the orthorhombic HfNbO4 (010) surface [#59] (thickness t = 5.4 Å) was studied in DFT (PBE), where its work function equals 3.30 eV. The (001) face of cubic Na (elemental sodium) [#223] (thickness t = 14.1 Å) was studied in DFT (PBE), where its work function equals 2.59 eV. Experimentally, Na (Im-3m) has a work function of 2.75 eV. The (100) surface of CoCu [C2/m] (16.2 Å film) was studied in DFT (PBEsol), where its work function equals 4.97 eV. Within DFT-LDA, the (11-20) surface of Au3AgIn [P3m1] (9.2 Å film) is found to have a work function of 4.94 eV.